Computed values

compound & space group & system & experiment & functional & atomic volume [Å^3/atom] \\
\hline
tetragonal zirconium trialuminide & - & - & volume 17.26 Å³/atom (diffraction) & r²SCAN & 17.2 \\
CuBi & R-3m & - & - & PBEsol & 21.1 \\
tetragonal MgSn$_{5}$O$_{6}$ & P4mm, No. 99 & +0.75% biaxial strain in the (001) plane & - & rev-vdW-DF2 & 18.1 \\
rhombohedral Ir$_{3}$RuO$_{8}$ & R$\bar{3}$, No. 148 & - & - & PBEsol & 9.6 \\
orthorhombic Co$_{5}$Fe$_{3}$ & Pmm2, No. 25 & - & - & MACE-MPA-0 (machine-learned potential) & 11.5 \\
orthorhombic MoW$_{2}$NbS$_{8}$ & Pmm2, No. 25 & +3% biaxial strain in the (010) plane & - & r2SCAN+D3(BJ) & 19.1 \\
monoclinic ordered W$_{0.5}$Mo$_{0.5}$N & Cc, No. 9 & - & - & PBEsol & 9.9 \\
hunchunite (PbAu$_{2}$) & - & -2% biaxial strain in the (001) plane & unstrained PbAu2 (Fd-3m): volume 20.75 Å³/atom (diffraction) & EAM (force field) & 20.9 \\
orthorhombic NiTi$_{5}$Ge$_{3}$Si$_{3}$ & Imm2, No. 44 & - & - & PBEsol & 14.7 \\
hexagonal In$_{2}$ZnLu$_{2}$Li & P$\bar{6}$m2, No. 187 & - & - & PBE & 22.2 \\
alpha-bismuth ferrite & - & at 1.5 GPa & BiFeO3 (R3c) at ambient pressure: volume 12.47 Å³/atom (295 K, diffraction) & PET-OMat-S (machine-learned potential) & 12.7 \\
NaCl-type hafnium carbide & - & - & - & PET-MAD-S 1.6 (machine-learned potential) & 12.5 \\
rhombohedral GaInSc$_{2}$O$_{6}$ & R$\bar{3}$, No. 148 & R-3 order with 100% unlike pairs & - & PBEsol & 11.4 \\
hexagonal antimony & P6$_{3}$/mmc, No. 194 & - & volume 25.11 Å³/atom (diffraction) & PBEsol & 26.2 \\
monoclinic ordered Sn$_{0.5}$Ge$_{0.25}$Si$_{0.25}$ & Pm, No. 6 & -3% uniaxial strain along [001] & - & PBEsol & 27.6 \\
tetragonal BTO & P4mm, No. 99 & -2% uniaxial strain along [001] & unstrained BaTiO3 (P4mm): volume 12.86 Å³/atom (diffraction) & SevenNet-0 (machine-learned potential) & 13.4 \\